formula; space group; system; functional; volume [A^3/atom]; expt.
body-centered cubic elemental ruthenium; -; -; DFT-PBE; 14.2; Ru (P63/mmc): volume = 13.55 Å³/atom (diffraction)
Al2YbInO6; P-3m1; under an applied pressure of 10 GPa; DFT-PBEsol; 10.6; -
ErTaP2Cl2; R-3m; at 6 GPa; DFT-PBE; 18.9; -
LiCdPtSn; F-43m; -; WC; 17.3; -
W7Nb; P-4m2; -; LAK; 16.7; -
TaY2PO8; Cm; -; DFT-PBE; 11.8; -
B1 vanadium(IV) carbide; -; under an applied pressure of 3 GPa; GFN1-xTB (tight binding); 8.7; VC (Fm-3m) at ambient pressure: volume = 9.14 Å³/atom (diffraction)
NiAlW4; R-3m; -; DFT-PBEsol; 16.7; -
Sr2H2ClBr; P4mm; under an applied pressure of 8 GPa; DFT-PBEsol; 17.2; -
Cu5Mo; R-3c; -; EAM (force field); 12.8; -
C40 tantalum disilicide; P6422; -; SCAN; 14.3; volume = 14.47 Å³/atom (diffraction)
NbCrN2; P-6m2; -; optB88-vdW; 9.8; -
RuMgP2; R3m; -; SevenNet-l3i5 (machine-learned potential); 20.6; -
SnHfS2Se2; P3m1; under biaxial strain of -3% in the (0001) plane; PBE+D3(BJ); 22.7; -
cubic SrZrO3; Pm-3m; -; DFT-PBEsol; 14.1; SrZrO3 (Pnma): volume = 13.79 Å³/atom (diffraction)
Co6FeMnSi8; R3; -; DFT-PBEsol; 10.7; -
Cd4SeTe3; P3m1; under biaxial strain of +1% in the (0001) plane; DFT-PBE; 35.0; -
SnCsClBr2; P4/mmm; -; DFT-PBE; 39.2; -
copper monoxide; P42/mmc; -; DFT-r2SCAN; 10.7; CuO (C2/c): volume = 10.13 Å³/atom (diffraction)
epsilon-FeSi; P213; -1% biaxial strain in the (111) plane; PET-MAD-S 1.6 (machine-learned potential); 10.6; -
chalcopyrite magnesium silicon diphosphide; I-42d; -; DFT-PBE; 21.4; volume = 20.65 Å³/atom (diffraction)
CoNi2Cu3Sn2; Pm; -1.5% uniaxial strain along [100]; DFT (LDA); 12.6; -
MoGeSi; I4mm; -; PET-OMat-S (machine-learned potential); 14.4; -
MgZn2O3; Imm2; -; DFT-PBE; 12.3; -